DFT results

Al<sub>5</sub>PAs<sub>4</sub> (Imm2, orthorhombic) by LAK -> calculated smallest direct gap 2.138 eV
PbTl<sub>2</sub>Br<sub>4</sub> (C2/m, monoclinic), -3.6% uniaxial strain along [100] by HSE06 (remark: doubtful: the cell may not be fully relaxed) -> calculated smallest direct gap 2.902 eV, uniaxial stress, positive in tension -0.247 GPa
Ca<sub>2</sub>Cs<sub>2</sub>AsSb (P4mm, tetragonal), on the lattice of Cs2Sr2AsSb by HSE06 -> calculated smallest direct gap 1.996 eV
C<sub>5</sub>H<sub>4</sub>N<sub>2</sub>O<sub>2</sub> (P2<sub>1</sub>/m, monoclinic), at 3 GPa by HISS -> calculated smallest direct gap 4.819 eV, hole mass (harmonic mean over directions) 6.214 m_e
monoclinic NaHO by DD-PBE0 -> calculated smallest direct gap 7.534 eV
Ga<sub>5</sub>P<sub>3</sub>Se<sub>3</sub> (Pmm2, orthorhombic) by PBEsol -> calculated smallest direct gap 0.691 eV
YLaNa<sub>2</sub>S<sub>4</sub> (P2/m, monoclinic) by HSE06 -> calculated smallest direct gap 3.356 eV
orthorhombic-I zirconium dioxide (Pbca, orthorhombic) by evGW0@PBEsol -> calculated smallest direct gap 5.670 eV; vs experiment: ZrO2 (monoclinic, P21/c): smallest direct gap = 5.3 eV (electron energy loss spectroscopy)
magnesium telluride (F-43m, cubic), +1% biaxial strain in the (110) plane by BLYP -> calculated smallest direct gap 2.196 eV; vs experiment: unstrained MgTe (F-43m): band gap = 3.5 eV (quoted in the Experimental column of Table 1)
Zn<sub>5</sub>SeTe<sub>4</sub> (Cm, monoclinic), +3% uniaxial strain along [001] by evGW0@r2SCAN -> calculated smallest direct gap 2.256 eV
Pb6CdS7 (I4/mmm) by GW (G0W0 from r2SCAN) -> calculated smallest direct gap 1.159 eV
Al<sub>3</sub>Sc<sub>2</sub>BN<sub>6</sub> (R3, rhombohedral), +2% biaxial strain in the (0001) plane by PBEsol -> calculated smallest direct gap 3.087 eV